[r2SCAN] CsRbBr6 (I422): volume = 40 Å³ per atom
[r2SCAN] Cs2Li2ZrPo4 (#12): volume = 36 Å³ per atom
[r2SCAN+rVV10] Zn2Sn2SbP3 (#25): volume = 24 Å³ per atom
[r2SCAN] ZnBe2N2 (#164): volume = 8 Å³ per atom
[r2SCAN+rVV10] zinc tin antimonide (#122): volume = 31 Å³ per atom
[r2SCAN+rVV10] NaMo3Te9 (#8): volume = 30 Å³ per atom
[vdW-DF-cx] CuGaI4 (#50): volume = 34 Å³ per atom; vs expt.: CuGaI4 (I-4): volume = 35.91 Å³/atom (diffraction)
[r2SCAN] Sr2MgZn3 (#187): volume = 27 Å³ per atom
[r2SCAN+rVV10] LiCdSb (#186): volume = 24 Å³ per atom
[r2SCAN+rVV10] PtCuBe2 (P4/mmm): volume = 10 Å³ per atom
[r2SCAN] IrHg4 (#229): volume = 25 Å³ per atom
[r2SCAN+rVV10] Na2PdP2O7 (P-1): volume = 14 Å³ per atom; vs expt.: Na2PdP2O7 (C2/c): volume = 12.96 Å³/atom (diffraction)
[r2SCAN+rVV10] NaSnAs (P63mc): volume = 27 Å³ per atom
[r2SCAN+rVV10] Tl2HgBr4 (#123): volume = 31 Å³ per atom
[r2SCAN+rVV10] SrCd2SbP (P21/m): volume = 27 Å³ per atom
[r2SCAN+U] BaY2NiO5 (#71): volume = 14 Å³ per atom; vs expt.: volume = 13.63 Å³/atom (294 K, diffraction)
[r2SCAN] CaVO2F3 (#9): volume = 14 Å³ per atom
[r2SCAN+rVV10] Ba4PdTe3 (#229): volume = 35 Å³ per atom
[PBEsol] YRuSn2 (#63): volume = 21 Å³ per atom
[r2SCAN+D4] AcGeTe6 (#8): volume = 33 Å³ per atom
[r2SCAN+rVV10] KAlSiTe4 (I222): volume = 35 Å³ per atom
[r2SCAN+rVV10] SnCl3 (#148): volume = 27 Å³ per atom
[r2SCAN] TiTcSb (I4/mmm): volume = 19 Å³ per atom
[PBE] MgAuIn (F-43m): volume = 23 Å³ per atom